{"compound": "Mo2VS3Se3", "space_group": "P3m1", "method": "HISS", "remark": "doubtful", "net magnetization [Bohr magnetons per atom]": 0.1}
{"compound": "Co3Pt6Ni2Pd", "space_group": "P-1", "method": "r2SCAN", "net magnetization [Bohr magnetons per atom]": 0.8}
{"compound": "Sr2FeAuP2", "space_group": "P-6m2", "method": "PBEsol+SOC", "remark": "not the ground state", "net magnetization [Bohr magnetons per atom]": 0.4}
{"compound": "Ni9SnMn2", "space_group": "P-3m1", "method": "WC", "net magnetization [Bohr magnetons per atom]": 0.8}
{"compound": "Fe2RuIrSr2Ge4", "space_group": "C222", "method": "LDA+SOC", "net magnetization [Bohr magnetons per atom]": 0.2}
{"compound": "Co7Rh", "space_group": "Fm-3m", "system": "at the lattice parameters of RhCu7", "method": "PBEsol", "net magnetization [Bohr magnetons per atom]": 1.6}
{"compound": "Au7Mn", "space_group": "I4/mmm", "method": "r2SCAN-L", "net magnetization [Bohr magnetons per atom]": 0.0}
{"compound": "ScFe2MoN", "space_group": "P4/mmm", "method": "r2SCAN+rVV10", "remark": "not the ground state", "net magnetization [Bohr magnetons per atom]": 0.8}
{"compound": "In2Cu2Co", "space_group": "P3m1", "system": "P = 16 GPa", "method": "BLYP", "net magnetization [Bohr magnetons per atom]": 0.0}
{"compound": "Al3CoRh2Ti3", "space_group": "P-62m", "method": "mBEEF", "net magnetization [Bohr magnetons per atom]": 0.1}
{"compound": "full-Heusler GaCo2Hf", "system": "-3% [111] uniaxial strain", "method": "LDA (VWN)", "net magnetization [Bohr magnetons per atom]": 0.2, "measured": "unstrained GaCo2Hf (Fm-3m): saturation moment per atom 0.15 μB"}
{"compound": "hexagonal MnCoGe", "space_group": "P63/mmc", "method": "AM05", "net magnetization [Bohr magnetons per atom]": 1.1, "measured": "saturation moment per atom 0.9267 μB (hexagonal Ni2In-type, literature measurement)"}
{"compound": "AgMnSe2", "space_group": "I-42d", "method": "HSEsol", "remark": "not the ground state; doubtful: it relaxed to a cell whose proportions differ from the given one's by over 8%", "net magnetization [Bohr magnetons per atom]": 0.0}
{"compound": "FeTa5", "space_group": "P4/mmm", "system": "-1.2% biaxial strain parallel to (100)", "method": "r2SCAN", "net magnetization [Bohr magnetons per atom]": 0.1}
{"compound": "ZnMn3S2Te2", "space_group": "Pm", "system": "shear strain of +1.2% between the [001] and [010] directions", "method": "revPBE0", "net magnetization [Bohr magnetons per atom]": 0.0}
{"compound": "NiMn2Cr", "space_group": "P4/mmm", "method": "PBEsol+SOC", "remark": "doubtful", "net magnetization [Bohr magnetons per atom]": 1.2}
{"compound": "VLa2MgO6", "space_group": "R-3", "method": "HSE06", "net magnetization [Bohr magnetons per atom]": 0.1}
{"compound": "PtNiPd8", "space_group": "Cmmm", "method": "optB86b-vdW+SOC", "remark": "doubtful", "net magnetization [Bohr magnetons per atom]": 0.2}
{"compound": "ScMnNi2", "space_group": "P4/mmm", "method": "HSE06", "net magnetization [Bohr magnetons per atom]": 1.2}
{"compound": "IrMn", "space_group": "Cmmm", "method": "LDA", "remark": "not the ground state", "net magnetization [Bohr magnetons per atom]": 0.5}
{"compound": "VMnInBr6", "space_group": "P312", "method": "optB86b-vdW", "net magnetization [Bohr magnetons per atom]": 0.8}
{"compound": "ZnCoZrSc", "space_group": "P4mm", "method": "PBEsol+SOC", "net magnetization [Bohr magnetons per atom]": 0.1}
{"compound": "SnCo3Fe2", "space_group": "P-3m1", "system": "at the lattice parameters of Fe2Co3Ge", "method": "PBEsol", "net magnetization [Bohr magnetons per atom]": 1.6}
{"compound": "1T-VTe2", "space_group": "P-3m1", "system": "-4.5% biaxial strain in the (0001) plane, other dimensions held", "method": "r2SCAN+D3(BJ)", "net magnetization [Bohr magnetons per atom]": 0.4}